Simulation summary

## triclinic Sc2ZrO5 (scandium zirconium oxide) (space group P-1, #2)
DFT-r2SCAN results
calculated smallest direct gap: 4.40 eV

## trigonal LuO8P2Rb3 (space group P-3, #147)
DFT-r2SCAN results
ε_inf: 2.67
lowest optical phonon frequency at Γ: 11 cm-1
maximum zone-center phonon frequency with LO-TO splitting: 1153 cm-1

## LaAlTeO6 (space group P312)
DFT-r2SCAN results
E_form: -2.59 eV atom⁻¹

## KMg2Cd2As3 (space group P-4m2)
DFT-r2SCAN results
E_form: -0.57 eV atom⁻¹

## Na2AlBS4 (space group P2/c)
r2SCAN, of the electrons alone, at long wavelengths results
linear birefringence: 0.083
RI: 2.036

## orthorhombic Sc2ZrS4 (scandium zirconium sulfide) (space group Cmmm, #65)
DFT-r2SCAN results
lowest plasma energy ħω_p over all polarisations: 3.82 eV
integrated solar absorptance A_sol of an optically flat surface: 59 %
LSPR quality factor −ε′/ε″ (λ = 633 nm): 0.00
reflectivity at 633 nm: 13 %
daylight transmittance at a film thickness of 10 nm: 83 %
polarization contrast in reflectance at 633 nm: 8 points

## RbGeI3 (space group R3c)
r2SCAN+rVV10 with independent particles and HSE06's gap, at long wavelengths results
zero-frequency birefringence at the independent-particle level: 0.045
static refractive index in the independent-particle approximation: 2.58

## hexagonal intermetallic Mg2Hg (space group P-62m, #189)
DFT-r2SCAN results
average volume per atom: 21.1 Å³/atom
experiment: Mg2Hg (Pnma): volume = 21.05 Å³/atom (diffraction)

## BiBO3 (space group R3m), wavelength: 1064
crystal optics for second-harmonic generation (r2SCAN's bands, shifted to HSE06's gap) results
birefringence at 1064 nm: 0.179
minimum phase-matchable second-harmonic wavelength λSH: 284 nm

## trigonal Ca5MgTi6O18 (calcium magnesium titanium oxide) (space group P3, #143), window: 120 400
DFT-r2SCAN results
phonon frequency ω of the strongest Raman-active mode with 120 < ω < 400 cm⁻¹: 329 cm-1
dS/dΩ of the strongest Raman line within 120–400 cm⁻¹: 140.2 10⁻⁹ per cm and steradian
total Raman scattering efficiency in the 120–400 cm⁻¹ range (excluding LO modes): 561.1 10⁻⁹ per cm and steradian
integrated intensity of the strongest Raman peak between 120 and 400 cm⁻¹ relative to the whole spectrum: 14 %
highest Γ-point phonon frequency without LO–TO splitting: 772 cm-1

## cubic CaY3Si (calcium yttrium silicide) (space group Pm-3m, #221)
DFT-PBE results
mass density: 3.25 g/cm^3
signed distance to the hull of all other phases (positive above): 270 meV/atom
cohesion energy: 3.92 eV atom⁻¹
D(EF): 1.91 per eV per atom

## monoclinic AsO5Ta (space group Cc, #9)
DFT-r2SCAN results
ε_inf: 3.85
lowest optical phonon frequency at Γ: 62 cm-1
maximum zone-center phonon frequency with LO-TO splitting: 1023 cm-1
average polar-mode frequency ⟨ω⟩: 90 cm-1

## trigonal B2K3Nb3O12 (space group P31m, #157)
a learned potential, harmonic, on a structure that the potential relaxed and DFT didn't results
frequency of the softest zone-centre optic mode with a machine-learning interatomic potential (negative when imaginary): 83 cm-1
maximum phonon frequency at Γ from a machine-learned interatomic potential (no NAC): 1342 cm-1
MLIP-predicted frequency of the softest cell-doubling mode (negative for an unstable mode): 7 cm-1
wavenumber of the largest imaginary mode from a machine-learned force field (written as negative, 0 if absent): 0 cm-1
highest phonon wavenumber calculated with a machine-learning force field: 1445 cm-1
average vibrational frequency calculated with a machine-learned force field: 417 cm-1

## hexagonal intermetallic SrSn5 (space group P6/mmm, #191)
DFT-r2SCAN results
highest Γ-point phonon frequency without LO–TO splitting: 141 cm-1
lowest optical phonon frequency: 40 cm-1
frequency of Sr vibrating in phase with its periodic images: 89 cm-1

## trigonal Ag2Br6Te (space group P-31m, #162)
DFT-HSE06 results
calculated band gap: 2.68 eV

## tetragonal BaTaN2 (barium tantalum nitride) (space group P4/nmm, #129)
r2SCAN+rVV10 results
average volume per atom: 16.9 Å³/atom

## α-PbO2-type GeO2
DFT-HSE06 results
calculated band gap: 3.98 eV
experiment: GeO2 (rutile, P42/mnm): band gap = 4.68 eV (10 K, optical absorption)

## antifluorite Mg2Ge (space group Fm-3m)
DFT-HSE06 results
average volume per atom: 21.7 Å³/atom

## hexagonal Li2TiH6 (lithium titanium hydride) (space group P-62m, #189)
DFT-HSE06 results
calculated band gap: 3.57 eV

## monoclinic ordered Sn0.5Ge0.5Te (space group Cm, #8)
r2SCAN+rVV10 results
average volume per atom: 29.5 Å³/atom

## LiHf6Be22 (space group Fm-3m)
a learned potential, harmonic, on a structure that the potential relaxed and DFT didn't results
frequency of the softest zone-centre optic mode with a machine-learning interatomic potential (negative when imaginary): 71 cm-1
maximum phonon frequency at Γ from a machine-learned interatomic potential (no NAC): 628 cm-1
MLIP-predicted frequency of the softest cell-doubling mode (negative for an unstable mode): 52 cm-1
wavenumber of the largest imaginary mode from a machine-learned force field (written as negative, 0 if absent): 0 cm-1
highest phonon wavenumber calculated with a machine-learning force field: 632 cm-1
average vibrational frequency calculated with a machine-learned force field: 403 cm-1

## trigonal Bi2Ga2Te5 (bismuth gallium telluride) (space group P-3m1, #164), temperature: 300
Boltzmann equation in r2SCAN+D4 results
orientation-averaged phonon thermal conductivity at 300 K from r²SCAN Boltzmann transport calculations: 2.93 W/m-K

## Ruddlesden–Popper Cl2Cs2I2Sn
r2SCAN+rVV10 results
conduction-band effective mass: 0.36 m0

## triclinic BaGa2GeSe6 (space group P1, #1)
DFT-r2SCAN results
mass density: 5.00 g/cm^3
signed distance to the hull of all other phases (positive above): 6 meV/atom
cohesion energy: 3.66 eV atom⁻¹
experiment: BaGa2GeSe6 (trigonal, R3): density = 5.201 g/cm³ (X-ray density)